DFT (PBEsol) run on In₄S₅Br, isolated sheet, pair arrangement: intermediate finished: unit-cell parameter a = 7.916 Å, cell length b = 13.16 Å, distance between the outermost atomic planes = 7.431 Å, minimum Br–Br separation = 5.041 Å
TM run on orthorhombic Cs₂Mn₃Se₄ (space group Ibam), neutral Mn interstitial, simulation box of 36 atoms (remark: not the ground state) finished: M_tot per cell = 63 Bohr magnetons, largest local spin magnetic moment μ_spin = 4.344 Bohr magnetons
r2SCAN meta-GGA run on wolframite-type nickel molybdate, Au atom occupying a Ni lattice site, substituted fraction x = 1/4 (remark: not the ground state) finished: M_tot per cell = 6.975 Bohr magnetons, largest local spin magnetic moment μ_spin = 1.665 Bohr magnetons
r2SCAN meta-GGA run on Al2PSb (space group I-42d) finished: formation energy = -0.5 eV/atom
HSE06 hybrid DFT run on tetragonal CaIrCoSi₂ (space group I-4m2), (100) surface, t_film = 4.0 Å finished: theoretical bandgap = 0.0 eV
vdW-DF-C09 run on tetragonal BaAg₂Al₂ (space group P4/nmm), neutral Al-on-Ag antisite (5-fold site), relative to the pure elements, supercell of 30 atoms (remark: doubtful: it includes the strain energy of another functional's geometry) finished: defect formation enthalpy ΔHf = -0.2 eV
r2SCAN meta-GGA run on SrCr2As2 (space group I4/mmm) (remark: not the ground state) finished: near-Fermi-level density of states (DOS, window half-width ≈ 0.4 eV) = 0.569 states/eV per atom, electron spin polarization in an energy window around EF = -12.04 %, largest local spin magnetic moment μ_spin = 2.863 Bohr magnetons [expt.: ordered moment = 1.9 μB (polycrystal, for Cr, 12 K, neutron powder diffraction)]
DFT-LDA run on rhombohedral LaIrNi₂ (space group R3m), (11-20) surface, t_film = 8.4 Å (remark: doubtful: it includes the strain energy of another functional's geometry) finished: surface energy per unit area = 1.9 J/m²
HSE06 hybrid DFT run on Mg2Zn6S5Se3 (space group P3m1), Ga substituting for Zn (site 3 of 6), 1 in 18 finished: theoretical widest band gap in the vicinity of the Fermi level = 1.798 eV, theoretical energy gap between occupied and unoccupied states = 0.000 eV
rev-vdW-DF2 run on Pt₃TeS₄Se, neutral Se-on-S antisite (site 2 of 2) in a sheet, simulation box of 36 atoms (remark: doubtful) finished: conduction band minimum below the vacuum level = 3.9 eV
HSE06 hybrid DFT run on rhombohedral CaYSe₂ (space group R-3m), Cl atom occupying a Se lattice site, substituted fraction x = 1/14 finished: near-Fermi-level density of states (DOS, window half-width ≈ 0.4 eV) = 0.314 states/eV per atom
HSE06 hybrid DFT run on orthorhombic CaAg₂SiSe₄ (space group I222), (100) surface, t_film = 7.0 Å (remark: doubtful: the cells may differ in a second way, such as a distortion that only some of them made, so their differences needn't come from the stated change) finished: theoretical smallest valence-to-conduction band gap at the same k-point = 1.924 eV
HSE03 run on monoclinic NbPtGe (space group P2₁/m), (010) surface, t_film = 5.8 Å (remark: doubtful: it includes the strain energy of another functional's geometry) finished: surface energy per unit area = 2.1 J/m²
r2SCAN meta-GGA run on NiAs-type aluminum arsenide (space group P6₃/mmc) finished: cell volume per atom = 18 Å3/atom [expt.: AlAs (F-43m): volume = 22.67 Å³/atom (diffraction)]
SOGGA run on monoclinic In₄Ga₃Sb₇ (space group Cm), neutral vacancy on the Ga sublattice (site 1 of 3), relative to the pure elements, supercell of 42 atoms (remark: doubtful: it includes the strain energy of another functional's geometry) finished: defect formation enthalpy ΔHf = 2.3 eV
DFT (PBEsol) run on L12 MnPd3 (space group Pm-3m), (111) surface, 11.1 Å film finished: electron work function = 4.9 eV
r²SCAN+D3(BJ) run on LaSc3Zn4 (space group P4/mmm), Mg substituting for Sc (site 2 of 3), 1 in 12 finished: near-Fermi-level density of states (DOS, window half-width ≈ 0.4 eV) = 0.782 states/eV per atom
HSE12s run on rhombohedral CsYbS₂ (space group R-3m), (11-20) surface, t_film = 5.9 Å (remark: 4f levels left out) finished: theoretical bandgap = 2.7 eV
r2SCAN meta-GGA run on triclinic TiTaNb₃ (space group P-1), neutral vacancy on the Ti sublattice, simulation box of 30 atoms finished: average outward displacement of the defect's nearest neighbors = -0.010 Å, maximum host-atom displacement = 0.161 Å
DFT (PBEsol) run on pyrite-type ruthenium dioxide, vanadium atom occupying a Ru lattice site, substituted fraction x = 1/8 finished: near-Fermi-level density of states (DOS, window half-width ≈ 0.4 eV) = 0.629 states/eV per atom
r2SCAN meta-GGA run on gamma′-Cu₃Al, Ge atom occupying a Cu lattice site (site 1 of 2), substituted fraction x = 1/24 finished: near-Fermi-level density of states (DOS, window half-width ≈ 0.4 eV) = 0.275 states/eV per atom
DFT-LDA run on tetragonal aluminum nitride (space group P4₂/mnm), (110) surface, t_film = 5.6 Å finished: ionization energy = 6.2 eV [expt.: AlN (P63mc): ionisation energy = 9.5 eV (air-exposed epitaxial film, unchanged after sputter and anneal, synchrotron ARUPS)]
DFT-LDA run on tetragonal MgScNi (space group P4/mmm), (110) surface, t_film = 6.7 Å finished: electron work function = 3.7 eV
PBEsol+DMFT run on tetragonal YCoRuGe₂ (space group I-4m2), (100) surface, t_film = 8.1 Å finished: largest local d moment surviving at long times in the paramagnet = 0.400 Bohr magnetons, maximum instantaneous local moment of a d shell = 1.475 Bohr magnetons, quasiparticle mass enhancement = 1.309